Calculated properties

At the r2SCAN meta-GGA level, the (001) surface of tetragonal sodium copper vanadium sulfide (NaCu5V2S8) (space group P-42m) shows a surface energy γ of 0.15 J/m^2. At the the Boltzmann equation for a metal (r²SCAN, scaled by Ziman's formula, with PBEsol's spin-orbit correction) level, orthorhombic hafnium vanadium phosphide (HfVP) (space group Pnma) (spin-orbit: if heavy) shows a r2SCAN Ziman electron-phonon resistivity at 77 K, SOC-corrected where applicable of 4.56 μΩ cm. According to evGW0, trigonal indium gallium selenide (InGaSe3) (space group P3m1) has a computed VBM–CBM gap of 1.58 eV. At the r2SCAN meta-GGA level, orthorhombic KGeH3 (space group Pnma) shows an atomic volume of 16.6 Å^3/atom. According to r2SCAN meta-GGA, the (001) surface of Li2CaTiO4 (space group I-42m) has an ionization potential (IP) of 5.30 eV. At the r2SCAN meta-GGA level, triclinic Ga3OCl5(001) surface (space group P-1) shows a surface energy γ of 0.04 J/m^2. At the perturbation theory (r²SCAN) level, rhombohedral lutetium yttrium carbide (Lu3YC3) (space group R3c) (temperature: 600, bands: hse06, carriers: holes, doping: 19) shows an AMSET input high-frequency relative permittivity of 13.9. According to HSE06 with spin-orbit coupling where it matters, over all directions, tetragonal NaCa2SbO (space group P4/mmm) has a conduction-band effective mass of 0.21 m_e. At the GGA-PBEsol level, cubic CrAl4 intermetallic (space group Im-3m) shows a G of 70 GPa and a modulus of elasticity of 168 GPa. According to r²SCAN+U, trigonal copper oxide (CuO) (space group P3_221) has a net magnetization of 0.00 Bohr magnetons per atom. According to HSE06 hybrid DFT, alpha-cristobalite SiO2 (space group P41212) has a computed lowest direct bandgap of 7.40 eV, a ρ_calc of 2.20 g/cm^3 and a ΔE vs. competing phases of -374 meV atom⁻¹. When SiO2 (P41212) is measured, the density is 2.26 g/cm³ (cristobalite, X-ray density, phase in fly ash sintered at 1200 C, X-ray diffraction). When SiO2 (P42/mnm) is measured, the optical gap is 8.75 eV (single crystal, 290 K, optical absorption threshold). At the PBEsol, with the gap widened to HSE06's level, trigonal thallium oxide (Tl2O) (space group P-3m1) (carriers: holes) shows an ε∞ (scissor-corrected to the HSE06 gap) of 11.6 and a static dielectric constant with the band gap corrected to the HSE06 value of 29.7. At the r2SCAN meta-GGA level, the (332) surface of tetragonal Nb2Ni intermetallic (space group I4/mcm) (NM calculation) shows a surface energy γ of 2.52 J/m^2. According to AMSET without the carriers' screening of phonons (r²SCAN's bands fitted to HSE06's, with spin-orbit coupling), rhombohedral lead zinc telluride (PbZnTe2) (space group R3m) (temperature: 600, bands: hse06, carriers: holes, doping: 19) has a S (AMSET, p = 10¹⁹ cm⁻³, T = 600 K) of 307 uV/K, a maximum p-type power factor at 600 K from AMSET of 5.7 μW/(cm K²), a p-type PF_max (AMSET, best axis, 600 K) of 6.9 μW/(cm K²), an AMSET peak σS² along the most favorable axis divided by σS² along the least favorable axis at equal p-type doping and 600 K of 1.9 and a p-type zT_max at 600 K for an assumed κ_lat of 0.24. According to r2SCAN meta-GGA, rhombohedral zinc aluminum zirconium nitride (ZnAl3ZrN5) (space group R3m) has an atomic volume of 11.2 Å^3/atom. At the r2SCAN meta-GGA level, monoclinic SnGe2O6(100) surface (space group C2/c) shows a surface energy γ of 0.86 J/m^2. At the r²SCAN's bands fitted to HSE06's (with spin-orbit coupling) level, TlCuHfTe3 (space group Pnma) shows an E_CBM − E_VBM of the bands used (HSE06+SOC) of 0.51 eV. According to GGA-PBEsol, monoclinic Ba3Al6Si2O16 (space group C2) has an atomic volume of 14.9 Å^3/atom. At the r2SCAN meta-GGA level, orthorhombic SnWO4(010) surface shows a surface energy γ of 0.34 J/m^2. At the isotropic Eliashberg theory in r²SCAN level, tetragonal lanthanum copper nitride (La3CuN3) (space group P4/mmm) shows a Tc (iso. Eliashberg, r2SCAN, incl. any SOC correction) of 0.0 K. At the HSE06+D3 level, monoclinic (S12)(CO2) (space group C2/m) shows a computed lowest direct bandgap of 3.35 eV, a ρ_calc of 1.99 g/cm^3 and a ΔE vs. competing phases of 28 meV atom⁻¹. According to r²SCANh, orthorhombic calcium titanium oxide (CaTi2O5) (space group Pbam) has an optical permittivity ε_opt of 4.58, a wavenumber of the lowest optical phonon at the Γ point of 98 cm⁻¹ and a highest optical phonon frequency for q → 0 including the nonanalytic term of 862 cm⁻¹. At the HSE06 hybrid DFT level, orthorhombic gallium sulfide (GaS) (space group Pnnm) (temperature: 300) shows a lattice thermal conductivity along the c axis at 300 K (BTE, HSE06) of 13.24 W/mK. Experiment gives GaS (P63/mmc) a thermal conductivity of 10 W/(m K) (single crystal, in the basal plane, 295 K, steady-state heat flow). According to HSE06 hybrid DFT, orthorhombic rubidium niobium bismuth antimonide (Rb7NbBi2Sb2) (space group Pmn2_1) has a computed lowest direct bandgap of 1.29 eV.